Calculated properties

Zn4ZrP2As2 (P4/mmm, No. 123), neutral P antisite on the Zn site, 36-atom cell, from the pure elements / DFT-PBEsol / E_f: 1.04 eV
PtAu (P-6m2), (11-20) surface, 8.3 Å film / DFT-r2SCAN / work function Φ: 5.16 eV
Mg2Cd2HgTeSe4 (C2, No. 5) / HSE06@PBE / computed bandgap energy: 1.72 eV
GaAl5N4As2 (P3m1, No. 156), neutral As monovacancy (site 1 of 2), 36-atom cell / DFT-PBE (remark: doubtful: the average over energy may be far from the value at the Fermi level itself, and can even change the other way) / electronic density of states near the Fermi level (within about 0.4 eV): 0.117 states/eV per atom
SrCaHgSn (I-4m2, No. 119) / DFT-PBE / V/N: 30.9 Å^3/atom
Ge2SiCN4O2 (P1, No. 1) / DFT-PBEsol / calculated density: 4.090 g/cc / mean nearest-neighbour distance: 1.585 Å / cell length a: 4.735 Å / lattice parameter b: 5.129 Å / c-axis length: 5.132 Å / mean Si–neighbor distance (4 nearest neighbors): 1.710 Å
Hf2Zr3Pb (P-6m2, No. 187), neutral Zr interstitial, 24-atom cell / DFT-PBE / electronic density of states near the Fermi level (within about 0.4 eV): 0.905 states/eV per atom
3R-tungsten(IV) sulfide (R3m, No. 160) / DFT (LDA) / computed bandgap energy: 0.84 eV; vs experiment: optical gap 2.07 eV (3R)
TiSnSe4(110) (Imma, No. 74), 10.4 Å film / DFT-PBEsol / E_surf: 0.28 J m-2
2H-WSSe (P63mc), Re substituting for W, 1 in 8 / DFT-PBE / computed maximum bandgap in the neighbourhood of the Fermi energy: 0.576 eV / computed occupied-unoccupied gap: 0.000 eV; vs experiment: WSSe (P3m1): optical gap 1.89 eV (film, 1 layer, 4 K, reflectance contrast and photoluminescence)
magnesium metasilicate (C2/m, No. 12), neutral O monovacancy (next to 1 Si), 30-atom cell, from the pure elements / DFT-PBE (remark: doubtful: it includes the strain energy of another functional's geometry) / E_f: 5.42 eV
CuZnSe2 (R3m, No. 160) / DFT-PBE / lowest q = 0 optical phonon frequency ν_opt (minus sign if imaginary): 53.39 cm^-1